First-principles data

Q: What does DFT (PBEsol) give for a (100) slab of Sc₂O₃ (scandia) (C2/m, No. 12) (11.3 Å film)?
A: The computed direct gap Eg,dir is 3.722 eV.
Measurements on bulk Sc2O3 (Ia-3) find a band gap of 6.0 eV (approximate).

Task: estimate the PBE+D3(BJ) result for PAsO4 (Pnma).
Answer: computed direct gap Eg,dir 4.842 eV

Task: estimate the HSE06@PBE result for Ga3PAs2 (Imm2).
Answer: computed direct gap Eg,dir 1.723 eV

Q: What does DFT (PBE) give for the In₃PAs₂ (11-20) surface (P3m1, No. 156) (8.5 Å film)?
A: The computed direct gap Eg,dir is 1.157 eV.
As measured, bulk In3PAs2 (alloy, F-43m) has a band gap of 0.7 eV (0 K, transmission edge and photoluminescence).

Task: estimate the HSE06@PBE result for the ordered Cd₀.₅Zn₀.₅O (100) surface (Pmn2₁, No. 31) (8.5 Å film).
Answer: computed direct gap Eg,dir 2.235 eV

Q: What does AM05 give for NaBiSSe (R3m, No. 160)?
A: The computed direct gap Eg,dir is 1.450 eV.

Q: What does revPBE give for the (11-20) surface of wurtzite GaSb (P63mc) (8.8 Å film)?
A: The computed direct gap Eg,dir is 1.180 eV.
Measurements on GaSb (P63mc) find a band gap of 0.84 eV (nanostructure, monochromated valence EELS onset).

Q: What does r2SCAN meta-GGA give for a (010) slab of AlNbO₄ (aluminum niobate) (Pbcn, No. 60) (16.9 Å film)?
A: The computed direct gap Eg,dir is 3.144 eV.

Q: What does DFT (PBEsol) give for the Ge₄Si₃C (010) surface (Cm, No. 8) (9.4 Å film)?
A: The computed direct gap Eg,dir is 0.300 eV.

Q: What does HSE06@PBE give for the (0001) surface of α-quartz SiO2 (P3121) (5.5 Å film)?
A: The computed direct gap Eg,dir is 5.391 eV.
As measured, bulk SiO2 (P42/mnm) has an optical gap of 8.75 eV (single crystal, 290 K, optical absorption threshold).

Task: estimate the r2SCAN meta-GGA result for a (110) slab of NaHS (sodium hydrogen sulfide) (P2₁/m, No. 11) (8.7 Å film).
Answer: computed direct gap Eg,dir 3.975 eV

Task: estimate the DFT (PBE) result for wurtzite boron phosphide (P6₃mc, No. 186).
Answer: computed direct gap Eg,dir 2.746 eV
In experiments on BP (F-43m), the smallest direct gap is 4.25 eV (film, photo- and electroreflectance).

Task: estimate the HSE06 hybrid DFT result for the (100) surface of K4NaCl5 (C2/m) (19.1 Å film).
Answer: computed direct gap Eg,dir 4.689 eV

Q: What does HSEsol give for the ordered AlP₀.₅As₀.₅ (11-20) surface (R3m, No. 160) (9.9 Å film)?
A: The computed direct gap Eg,dir is 1.935 eV.

Task: estimate the HSE06@PBE result for the RbAuO₂ (100) surface (Cmcm, No. 63) (7.1 Å film).
Answer: computed direct gap Eg,dir 2.938 eV

Q: What does HSE06@PBE give for a sheet of Hf₃S₄Se₂ (C2/m, No. 12) (1 layer)?
A: The computed direct gap Eg,dir is 1.796 eV.